DFT results

Calculations on PbCdTe2 [I4/mcm] with DFT (r2SCAN) yield an a of 8.092 Å, a unit-cell parameter c of 7.464 Å, a crystal density of 7.811 g/cm^3 and an average distance from each atom to its closest neighbor of 3.030 Å.

With DFT (PBEsol), we obtain for hexagonal-diamond germanium (-1.5% axial strain in the [11-20] direction) an a of 3.993 Å, a unit-cell parameter c of 6.596 Å, a crystal density of 5.347 g/cm^3, an average distance from each atom to its closest neighbor of 2.438 Å, a minimum distance from Ge to its nearest neighbors of 2.438 Å and a distance from germanium to the furthest atom in its first coordination sphere of 2.463 Å. Experiment gives Ge (P63/mmc) a = 3.986, c = 6.577 Å (nanostructure, synchrotron X-ray diffraction). Experiment gives unstrained Ge (diamond, Fd-3m) a density of 5.35 g/cm³ (293 K).